Simulation summary

When trigonal ordered Mg0.5Zn0.5O in #156 is calculated with PET-OMAD-S (machine-learned potential) (remark: without LO-TO splitting), the highest optical phonon frequency at Γ is 530 cm^-1.
When half-Heusler MgCuBi in #216 is calculated with PET-OMAD-S (machine-learned potential) (remark: without LO-TO splitting), the highest optical phonon frequency at Γ is 193 cm^-1.
When B1 silver bromide (at 2 GPa) is calculated with PET-OMAD-S (machine-learned potential) (remark: without LO-TO splitting), the highest optical phonon frequency at Γ is 102 cm^-1. Measurements on AgBr (Fm-3m) at ambient pressure find a highest zone-centre phonon of 79 cm⁻¹ (290 K, far-infrared reflection).
We ran PBE on cubic lithium sulfide (at 20 GPa) (remark: without LO-TO splitting) and found that its highest optical phonon frequency at Γ is 527 cm^-1. Experiment gives Li2S (Fm-3m) at ambient pressure a highest zone-centre phonon of 373 cm⁻¹ (powder, Raman spectroscopy).
When delta′-niobium nitride in #194 is calculated with PBE (remark: without LO-TO splitting), the highest optical phonon frequency at Γ is 636 cm^-1.
When gallium phosphide (GaP) (+0.8% biaxial strain in the (001) plane) is calculated with PBEsol (remark: without LO-TO splitting), the highest optical phonon frequency at Γ is 353 cm^-1. Measurements on unstrained GaP (zinc blende, F-43m) find a highest zone-centre phonon of 367.3 cm⁻¹ (300 K, Raman scattering).
When NaCl-type calcium sulfide (+1.6% biaxial strain in the (111) plane) is calculated with PBEsol (remark: without LO-TO splitting), the highest optical phonon frequency at Γ is 221 cm^-1. As measured, unstrained CaS (Fm-3m) has a highest zone-centre phonon of 232 cm⁻¹ (infrared spectroscopy).
We ran PBE+D3(BJ) on cubic cadmium oxide (CdO) in #225 (+1.5% biaxial strain in the (111) plane, other dimensions held) (remark: without LO-TO splitting) and found that its highest optical phonon frequency at Γ is 226 cm^-1. In experiments on unstrained CdO (rocksalt, Fm-3m), the highest zone-centre phonon is 262 cm⁻¹ (infrared measurements).
We ran LDA on GaB2P3 in P3m1 (remark: without LO-TO splitting) and found that its highest optical phonon frequency at Γ is 761 cm^-1.
When tetragonal rutile tin dioxide (-0.75% biaxial strain in the (001) plane) is calculated with PBEsol (remark: without LO-TO splitting), the highest optical phonon frequency at Γ is 746 cm^-1. Measurements on unstrained SnO2 (rutile, P42/mnm) find a highest zone-centre phonon of 779.2 cm⁻¹ (powder, Raman).
When hcp cadmium is calculated with PBEsol (remark: without LO-TO splitting), the highest optical phonon frequency at Γ is 104 cm^-1.
When cubic Ta3AlC in #221 is calculated with PBEsol (remark: without LO-TO splitting), the highest optical phonon frequency at Γ is 714 cm^-1.
When cubic YCdPb in #216 is calculated with PBEsol (remark: without LO-TO splitting), the highest optical phonon frequency at Γ is 152 cm^-1.
When vacancy-ordered double perovskite cesium hexachlorostannate is calculated with PBEsol (remark: without LO-TO splitting), the highest optical phonon frequency at Γ is 293 cm^-1. Experimentally, it has a highest zone-centre phonon of 308 cm⁻¹ (vacancy-ordered double perovskite, powder, Raman spectroscopy).
When tetragonal ScYN2 in #129 is calculated with MACE-MPA-0 (machine-learned potential) (remark: without LO-TO splitting), the highest optical phonon frequency at Γ is 590 cm^-1.
When zinc-blende ZnS in F-43m (-1% uniaxial strain along [111]) is calculated with PBEsol (remark: without LO-TO splitting), the highest optical phonon frequency at Γ is 284 cm^-1. Experiment gives unstrained ZnS (F-43m) a highest zone-centre phonon of 277 cm⁻¹ (Raman scattering at room temperature).
When rock salt lithium chloride is calculated with PBEsol (remark: without LO-TO splitting), the highest optical phonon frequency at Γ is 209 cm^-1. Experimentally, LiCl (Fm-3m) has a highest zone-centre phonon of 201 cm⁻¹ (film, far-infrared transmission).
We ran PBEsol on cubic LuPd2Sn in #225 (remark: without LO-TO splitting) and found that its highest optical phonon frequency at Γ is 138 cm^-1.
We ran MACE-MPA-0 (machine-learned potential) on tetragonal MoTaCN in #123 (remark: without LO-TO splitting) and found that its highest optical phonon frequency at Γ is 376 cm^-1.
We ran PBEsol on ZrSiC2 in R3m (remark: without LO-TO splitting) and found that its highest optical phonon frequency at Γ is 765 cm^-1.
When gamma-titanium aluminide is calculated with EAM (force field) (remark: without LO-TO splitting), the highest optical phonon frequency at Γ is 411 cm^-1.
When cubic potassium tantalate (KTaO3) in #221 (at 20 GPa) is calculated with PBEsol (remark: without LO-TO splitting), the highest optical phonon frequency at Γ is 662 cm^-1. When KTaO3 (Pm-3m) at ambient pressure is measured, the highest zone-centre phonon is 543 cm⁻¹ (powder, 300 K, infrared reflectivity).
We ran PET-OMAD-S (machine-learned potential) on hexagonal niobium phosphide (NbP) in #187 (remark: without LO-TO splitting) and found that its highest optical phonon frequency at Γ is 364 cm^-1. In the lab, NbP (I41md) shows a highest zone-centre phonon of 391 cm⁻¹ (single crystal, Raman at room temperature).
We ran PBEsol on tetragonal BGa2AlN4 in #111 (remark: without LO-TO splitting) and found that its highest optical phonon frequency at Γ is 752 cm^-1.
We ran GFN1-xTB (tight binding) on alpha-titanium (-0.8% biaxial strain in the (0001) plane) (remark: without LO-TO splitting) and found that its highest optical phonon frequency at Γ is 303 cm^-1.
We ran MACE-MPA-0 (machine-learned potential) on Ag2BC2 in I4/mmm (remark: doubtful: it relaxed to a cell whose proportions differ from the given one's by over 8%; without LO-TO splitting) and found that its highest optical phonon frequency at Γ is 1275 cm^-1.
When D022 tantalum trialuminide is calculated with r2SCAN (remark: without LO-TO splitting), the highest optical phonon frequency at Γ is 369 cm^-1.
When tetragonal KLiTe in #129 is calculated with PBEsol (remark: without LO-TO splitting), the highest optical phonon frequency at Γ is 334 cm^-1.
When rhombohedral ordered Sc0.5Al0.5N in #160 is calculated with PBEsol (remark: without LO-TO splitting), the highest optical phonon frequency at Γ is 686 cm^-1.
We ran PBEsol on low cristobalite (silica) (at 3 GPa) (remark: without LO-TO splitting) and found that its highest optical phonon frequency at Γ is 1145 cm^-1. In experiments on SiO2 (P41212) at ambient pressure, the highest zone-centre phonon is 1196 cm⁻¹ (powder, infrared spectroscopy).
We ran PET-OMAD-S (machine-learned potential) on wurtzite GaSb in P63mc (remark: without LO-TO splitting) and found that its highest optical phonon frequency at Γ is 214 cm^-1. When GaSb (F-43m) is measured, the highest zone-centre phonon is 226 cm⁻¹ (by Raman scattering, on a bulk sample).
We ran PBEsol on NaI in Fm-3m (remark: without LO-TO splitting) and found that its highest optical phonon frequency at Γ is 119 cm^-1. Experimentally, NaI (Fm-3m) has a highest zone-centre phonon of 115 cm⁻¹ (film, far-infrared transmission).